At the optB88-vdW level, AgInS₂ [R-3m, rhombohedral] (remark: doubtful: the gap is so narrow that the bands may be crossed or inverted) shows a calculated smallest direct gap of 0.307 eV. Experiment gives AgInS2 (chalcopyrite, I-42d) a band gap of 1.9 eV.
According to hybrid DFT (HSE06), Zn₂Ga₂N₂SO [Pm, monoclinic] has a calculated VBM–CBM gap of 1.51 eV.
According to PET-OMat-S (machine-learned potential), YRhH6 [R-3m] has a lowest zone-center optical phonon frequency (negative if imaginary) of -61.63 cm-1.
According to DFT-PBEsol, Zn₂Ga₃AlIn₂ [Immm, orthorhombic] has an average DOS within approximately ±0.2 eV of the Fermi level of 0.334 states/eV per atom.
At the DFT (r2SCAN) level, AlB₄NP₄ [R3m, rhombohedral] (under 10 GPa) (remark: doubtful: the k-mesh, or the interpolation on it, may be too coarse) shows a unit-cell edge length a of 3.077 Å and a cell length c of 40.67 Å.
According to DFT (r2SCAN), Ge3Si [Pmma] has a unit-cell edge length a of 3.969 Å, a cell parameter along the b axis of 3.969 Å, a cell length c of 11.20 Å, a density of 4.631 g/cm^3 and an average nearest-neighbor distance ⟨dNN⟩ of 2.418 Å.
According to BLYP, rh-In₂O₃ has an average volume per atom of 14.0 Å³ per atom. In experiments on In2O3 (R-3c), the volume is 12.61 Å³/atom (diffraction).
According to DFT (LDA), MgSnS₂ [P4/nmm, tetragonal] (in the MgSnSe₂ lattice) has a calculated smallest direct gap of 1.026 eV.
At the TPSS level, RuTi₂O₆ [P312, trigonal] shows a magnetization M of 0.22 μ_B/atom.
According to DFT (r2SCAN), In₂AlGa₂P₄As [Cm, monoclinic] (uniaxial strain ε = +2.4% along [100]) has a hole effective mass mh* harmonically averaged over directions of 0.227 m_0, an E_strain of 4.955 meV atom⁻¹ and an axial stress under uniaxial loading (tensile positive) of 2.907 GPa.
According to LDA (VWN), Hf₄BO₃ [Pm-3m, cubic] (in the Hf₄BN₃ lattice) has a calculated VBM–CBM gap of 0.00 eV.
According to DFT (r2SCAN), V3WTi2C6 [C2/m] has a mean bond length between the V site and its 6 nearest neighbours of 2.100 Å.
According to DFT (r2SCAN), MnFe₃ [Pmma, orthorhombic] has an average volume per atom of 11.4 Å³ per atom.
At the DFT-PBEsol level, a sheet of Sb2S3 (+1.6% uniaxial strain along a shortest lattice vector, other dimensions held) shows an electron affinity of 4.38 eV.
According to DFT (r2SCAN), BeZrIrAl [F-43m, cubic] has an enthalpy of formation of -0.70 eV/atom.
According to PET-OMAD-S (machine-learned potential), Cd3Hg2Te5 [Imm2] has an enthalpy of formation of -0.28 eV/atom.
According to DFT-PBEsol, La₂CuAu₃Pb₄ [P-4m2, tetragonal] (remark: doubtful) has an average DOS within approximately ±0.2 eV of the Fermi level of 0.362 states/eV per atom.
At the DFT (LDA) level, NiAs-type TiTe [P63/mmc] shows an average volume per atom of 20.2 Å³ per atom. As measured, TiTe (P63/mmc) has a volume of 20.34 Å³/atom (diffraction).
At the DFT (LDA) level, C₁₁H₁₂FIN₄O₃ [P1, triclinic] (under 2 GPa) shows a calculated VBM–CBM gap of 2.67 eV.
According to hybrid DFT (HSE06), Sr₂AuAsO₆ [C2/m, monoclinic] has an electron band mass of 2.60 m_0.
At the HSE06+D3(BJ) level, As₂SSe₂ [R-3m, rhombohedral] shows a calculated VBM–CBM gap of 0.68 eV. Measurements on As2SSe2 (amorphous) find an optical gap of 1.94 eV.
According to HSE12s, cubic perovskite CaRuO₃ has a calculated VBM–CBM gap of 0.00 eV. Experimentally, CaRuO3 (Pnma) has a band gap of 0 eV (a metal, no gap).
According to DFT (r2SCAN), LiAlSe₂ [Aem2, orthorhombic] has an enthalpy of formation of -1.23 eV/atom.
At the r²SCANh level, Li₄SnSiS₆ [P1, triclinic] (uniaxial strain ε = +4.5% along [100]) shows a calculated smallest direct gap of 3.462 eV and a median energy of optical transitions of 7.788 eV.
At the DFT (r2SCAN) level, Mg₂HgZnSe₃S [Cm, monoclinic] (under 3 GPa) shows an electron band mass of 0.18 m_0.
At the DFT-PBEsol level, NaCd₂InSe₄ [I-42m, tetragonal] (in the AgCd₂InSe₄ lattice) shows a calculated smallest direct gap of 1.077 eV.
According to r²SCAN+rVV10, Cu₂Co₂TeO₆ [C2/m, monoclinic] has a magnetization M of 0.55 μ_B/atom.
According to SCAN, AgCuAu2Sn2 [Immm] has an average DOS within approximately ±0.2 eV of the Fermi level of 0.307 states/eV per atom.
According to DFT-PBEsol, Fe₇Ni [Cmmm, orthorhombic] (biaxially strained by +2.4% in the (001) plane) (remark: doubtful) has an E_strain of 13.11 meV atom⁻¹.
According to hybrid DFT (HSE06), Mg₃SnSeTe₃ [R3m, rhombohedral] has a calculated smallest direct gap of 1.541 eV.
According to DFT (LDA), NpPSe [P4/nmm, tetragonal] has a magnetization M of 1.12 μ_B/atom.
According to DFT (LDA), a free-standing 2D crystal of CrAsS₄ has a maximum local spin moment of 2.300 μB.